CsCl-type IrAl was studied in PBEsol, where its unit-cell parameter a equals 2.989 Å, its theoretical density equals 13.63 g/cm^3, its mean NN distance equals 2.589 Å, its smallest first-neighbour distance of aluminum equals 2.589 Å and its longest Al bond length in the first coordination shell equals 2.589 Å. In experiments on IrAl (Pm-3m), a = 2.983 Å (CsCl type) and the density is 13.709 g/cm³ (X-ray).
Within PBEsol, Nb3Au (space group Pm-3n) is found to have a unit-cell parameter a of 5.174 Å, a theoretical density of 11.40 g/cm^3 and a mean NN distance of 2.663 Å. In experiments on it, a = 5.203 Å (A15, arc-melted, annealed 1 week at 1400 C).
Within PBEsol, rock-salt CaTe (space group Fm-3m) (at 6 GPa) is found to have a unit-cell parameter a of 6.058 Å, a theoretical density of 5.009 g/cm^3, a mean NN distance of 3.029 Å, a smallest first-neighbour distance of calcium of 3.029 Å, a longest Ca bond length in the first coordination shell of 3.029 Å and a volumetric change of -10.97 %. Experimentally, CaTe (B1, Fm-3m) at ambient pressure has a density of 4.33 g/cm³. Experimentally, CaTe (rocksalt, Fm-3m) at ambient pressure has a = 6.345 Å.
NaInO<sub>2</sub> (space group R-3m) (+0.5% [0001] uniaxial strain) was studied in PBEsol, where its unit-cell parameter a equals 3.243 Å, its c lattice constant equals 16.47 Å, its theoretical density equals 5.639 g/cm^3, its mean NN distance equals 2.269 Å, its smallest first-neighbour distance of indium equals 2.211 Å and its longest In bond length in the first coordination shell equals 2.211 Å. In the lab, unstrained NaInO2 (rhombohedral delafossite, R-3m) shows a = 3.235 Å (hexagonal setting).
sphalerite ZnTe (+1% [111] uniaxial strain) was studied in PBEsol, where its unit-cell parameter a equals 6.077 Å, its theoretical density equals 5.712 g/cm^3, its mean NN distance equals 2.629 Å, its smallest first-neighbour distance of tellurium equals 2.629 Å and its longest Te bond length in the first coordination shell equals 2.638 Å. Experiment gives unstrained ZnTe (F-43m) a = 6.101 Å and a density of 5.64 g/cm³ (300 K).
Within PBEsol, NaMgAs (space group P4/nmm) (+2% (001) biaxial strain) is found to have a unit-cell parameter a of 4.463 Å, a c lattice constant of 7.029 Å, a theoretical density of 2.898 g/cm^3, a mean NN distance of 2.778 Å, a smallest first-neighbour distance of sodium of 2.944 Å and a longest Na bond length in the first coordination shell of 3.673 Å. As measured, unstrained NaMgAs (P4/nmm) has a = 4.422 Å.
Within PBEsol, PbF<sub>2</sub> (space group Fm-3m) (under 20 GPa) is found to have a unit-cell parameter a of 5.562 Å, a theoretical density of 9.466 g/cm^3, a mean NN distance of 2.408 Å, a smallest first-neighbour distance of fluorine of 2.408 Å, a longest F bond length in the first coordination shell of 2.408 Å and a volumetric change of -15.88 %. In experiments on PbF2 (Fm-3m) at ambient pressure, a = 5.94 Å. In experiments on PbF2 (fluorite, Fm-3m) at ambient pressure, the density is 7.763 g/cm³ (single crystal, 291 K).
Within PBEsol, rock-salt MgS is found to have a unit-cell parameter a of 5.178 Å, a theoretical density of 2.696 g/cm^3, a mean NN distance of 2.589 Å, a smallest first-neighbour distance of magnesium of 2.589 Å and a longest Mg bond length in the first coordination shell of 2.589 Å. As measured, it has a = 5.19 Å (cF8) and a density of 2.68 g/cm³ (cubic, theoretical density).
rock-salt SrS (under 1 GPa) was studied in PBEsol, where its unit-cell parameter a equals 5.941 Å, its theoretical density equals 3.792 g/cm^3, its mean NN distance equals 2.970 Å, its smallest first-neighbour distance of strontium equals 2.970 Å, its longest Sr bond length in the first coordination shell equals 2.970 Å and its volumetric change equals -1.791 %. In experiments on SrS (NaCl type, Fm-3m) at ambient pressure, the density is 3.7 g/cm³. In experiments on SrS (cubic, Fm-3m) at ambient pressure, a = 6.02 Å.
Within PBEsol, NaNCO (space group R3m) is found to have a unit-cell parameter a of 3.608 Å, a c lattice constant of 15.10 Å, a theoretical density of 1.902 g/cm^3 and a mean NN distance of 1.511 Å. In experiments on it, a = 3.576, c = 15.1 Å and the density is 1.937 g/cm³ (F5_1 type).
calcite CaCO3 (space group R-3c) (+1.6% biaxial strain in the (0001) plane) was studied in PBEsol, where its unit-cell parameter a equals 5.087 Å, its c lattice constant equals 16.48 Å, its theoretical density equals 2.699 g/cm^3, its mean NN distance equals 1.510 Å, its smallest first-neighbour distance of oxygen equals 1.296 Å and its longest O bond length in the first coordination shell equals 1.296 Å. In experiments on unstrained CaCO3 (calcite, R-3c), a = 4.992, c = 17.062 Å (single crystal, single-crystal synchrotron XRD) and the density is 2.71 g/cm³ (298 K).
Within PBEsol, Zn<sub>2</sub>STe (space group P-4m2) is found to have a unit-cell parameter a of 4.051 Å, a c lattice constant of 5.688 Å, a theoretical density of 5.165 g/cm^3, a mean NN distance of 2.427 Å, a smallest first-neighbour distance of zinc of 2.373 Å and a longest Zn bond length in the first coordination shell of 2.586 Å.
Within r²SCAN, BaHgO<sub>2</sub> (space group R-3m) (-1% (0001) biaxial strain) is found to have a unit-cell parameter a of 4.081 Å, a c lattice constant of 19.63 Å, a theoretical density of 6.508 g/cm^3, a mean NN distance of 2.158 Å, a smallest first-neighbour distance of oxygen of 1.982 Å and a longest O bond length in the first coordination shell of 1.982 Å. Measurements on unstrained BaHgO2 (R-3m) find a = 4.099, c = 19.355 Å (powder, diffraction).
Within PBEsol, InGaAlN<sub>3</sub> (space group P3m1) is found to have a unit-cell parameter a of 3.259 Å, a c lattice constant of 8.062 Å, a theoretical density of 5.678 g/cm^3, a mean NN distance of 1.942 Å, a smallest first-neighbour distance of indium of 2.080 Å and a longest In bond length in the first coordination shell of 2.173 Å.
Within PBEsol, YScInN<sub>3</sub> (space group I4mm) is found to have a unit-cell parameter a of 3.308 Å, a c lattice constant of 14.01 Å, a theoretical density of 6.296 g/cm^3 and a mean NN distance of 2.257 Å.
MgGeN<sub>2</sub> (space group R3m) (+1.2% (0001) biaxial strain) was studied in PBEsol, where its unit-cell parameter a equals 3.238 Å, its c lattice constant equals 16.12 Å, its theoretical density equals 4.252 g/cm^3, its mean NN distance equals 1.885 Å, its smallest first-neighbour distance of germanium equals 1.763 Å and its longest Ge bond length in the first coordination shell equals 2.011 Å. When unstrained MgGeN2 (Pna21) is measured, the density is 4.41 g/cm³ (X-ray density, X-ray powder diffraction).
hexagonal CrSi<sub>2</sub> was studied in PBEsol, where its unit-cell parameter a equals 4.367 Å, its c lattice constant equals 6.316 Å, its theoretical density equals 5.167 g/cm^3 and its mean NN distance equals 2.453 Å. Measurements on it find a = 4.428, c = 6.369 Å (hexagonal CrSi2 type, 300 K) and a density of 5 g/cm³ (300 K).
Within PBEsol, Ti<sub>2</sub>RuAl (space group P4/mmm) is found to have a unit-cell parameter a of 3.113 Å, a c lattice constant of 6.147 Å, a theoretical density of 6.239 g/cm^3 and a mean NN distance of 2.660 Å.
Within r²SCAN, AlB2-type ScB2 (space group P6/mmm) is found to have a unit-cell parameter a of 3.147 Å, a c lattice constant of 3.533 Å, a theoretical density of 3.649 g/cm^3 and a mean NN distance of 2.056 Å. Experimentally, it has a = 3.148 Å (AlB2 type, X-ray powder diffraction) and a density of 3.67 g/cm³ (hexagonal).
Within PBEsol, zinc-blende ZnS (space group F-43m) (-2.4% [111] uniaxial strain) is found to have a unit-cell parameter a of 5.334 Å, a theoretical density of 4.266 g/cm^3, a mean NN distance of 2.299 Å, a smallest first-neighbour distance of sulfur of 2.299 Å, a longest S bond length in the first coordination shell of 2.314 Å and an average lateral strain of 0.615 %. In experiments on unstrained ZnS (sphalerite (zinc blende), F-43m), a = 5.409 Å. In experiments on unstrained ZnS (α, cubic, F-43m), the density is 4.09 g/cm³ (293 K).
Within PBEsol, delta-TiH<sub>2</sub> is found to have a unit-cell parameter a of 4.376 Å, a theoretical density of 3.954 g/cm^3 and a mean NN distance of 1.895 Å. Experiment gives it a = 4.454 Å (high-temperature form, above 37 C) and a density of 3.752 g/cm³ (fcc).
SiGe (space group P-6m2) was studied in PBEsol, where its unit-cell parameter a equals 3.903 Å, its c lattice constant equals 6.440 Å, its theoretical density equals 3.936 g/cm^3 and its mean NN distance equals 2.379 Å.
MoP (space group P-6m2) (+0.75% uniaxial strain along [1-100]) was studied in PBEsol, where its unit-cell parameter a equals 3.223 Å, its c lattice constant equals 3.167 Å, its theoretical density equals 7.431 g/cm^3, its mean NN distance equals 2.439 Å, its smallest first-neighbour distance of phosphorus equals 2.439 Å and its longest P bond length in the first coordination shell equals 2.443 Å. In the lab, unstrained MoP (WC type, P-6m2) shows a = 3.23, c = 3.2 Å. In the lab, unstrained MoP (hexagonal, P-6m2) shows a density of 7.34 g/cm³ (298 K).
delta′-Ti<sub>2</sub>N (space group I4<sub>1</sub>/amd) was studied in PBEsol, where its unit-cell parameter a equals 4.106 Å, its c lattice constant equals 8.774 Å, its theoretical density equals 4.928 g/cm^3 and its mean NN distance equals 2.030 Å. Measurements on it find a = 4.149, c = 8.786 Å (powder neutron diffraction). Measurements on Ti2N (P42/mnm) find a density of 4.91 g/cm³ (X-ray density).
Within PBEsol, LaAlGe (space group I41md) is found to have a unit-cell parameter a of 4.309 Å, a c lattice constant of 14.74 Å, a theoretical density of 5.787 g/cm^3, a mean NN distance of 2.726 Å, a smallest first-neighbour distance of aluminum of 2.457 Å and a longest Al bond length in the first coordination shell of 2.480 Å. In experiments on LaAlGe (I41md), a = 4.339, c = 14.821 Å (tetragonal, ordered alpha-ThSi2 derivative, single crystal, 300 K, powder XRD).
Within PBEsol, Zr2Ni (space group I4/mcm) is found to have a unit-cell parameter a of 6.423 Å, a c lattice constant of 5.144 Å, a theoretical density of 7.546 g/cm^3 and a mean NN distance of 2.675 Å. Experimentally, it has a = 6.483, c = 5.267 Å (CuAl2 (C16) type, 298 K) and a density of 7.234 g/cm³ (single crystal, 293 K).
Ta<sub>3</sub>TiC<sub>4</sub> (space group Pm-3m) was studied in PBEsol, where its unit-cell parameter a equals 4.409 Å, its theoretical density equals 12.38 g/cm^3 and its mean NN distance equals 2.204 Å.
Within PBEsol, BaGe (space group Cmcm) is found to have a unit-cell parameter a of 4.989 Å, a lattice parameter b of 11.94 Å, a c lattice constant of 4.241 Å, a theoretical density of 5.519 g/cm^3 and a mean NN distance of 3.004 Å. Experimentally, it has a = 5.062, b = 11.954, c = 4.301 Å (X-ray diffraction, on the paper's own axes).
TiSi<sub>2</sub>C<sub>3</sub> (space group I-4m2) (+1% (001) biaxial strain) was studied in PBEsol, where its unit-cell parameter a equals 3.175 Å, its c lattice constant equals 13.46 Å, its theoretical density equals 3.429 g/cm^3, its mean NN distance equals 1.921 Å, its smallest first-neighbour distance of carbon equals 1.897 Å and its longest C bond length in the first coordination shell equals 2.017 Å.
Within PBEsol, hexagonal WC (+2% (0001) biaxial strain) is found to have a unit-cell parameter a of 2.956 Å, a c lattice constant of 2.808 Å, a theoretical density of 15.30 g/cm^3, a mean NN distance of 2.210 Å, a smallest first-neighbour distance of carbon of 2.210 Å and a longest C bond length in the first coordination shell of 2.210 Å. In the lab, unstrained WC (hexagonal, MoC type, P-6m2) shows a = 2.9, c = 2.831 Å. In the lab, unstrained WC (hexagonal, P-6m2) shows a density of 15.65 g/cm³ (298 K).
α-NiS (space group P63/mmc) (at 5 GPa) was studied in PBEsol, where its unit-cell parameter a equals 3.373 Å, its c lattice constant equals 5.021 Å, its theoretical density equals 6.091 g/cm^3, its mean NN distance equals 2.317 Å, its smallest first-neighbour distance of sulfur equals 2.317 Å and its longest S bond length in the first coordination shell equals 2.317 Å. Experimentally, NiS (NiAs type, P63/mmc) at ambient pressure has a = 3.439, c = 5.348 Å and a density of 5.5 g/cm³.
Within PBEsol, antiperovskite Ni<sub>3</sub>CdN is found to have a unit-cell parameter a of 3.797 Å, a theoretical density of 9.174 g/cm^3 and a mean NN distance of 2.056 Å. Measurements on it find a = 3.848 Å (diffraction).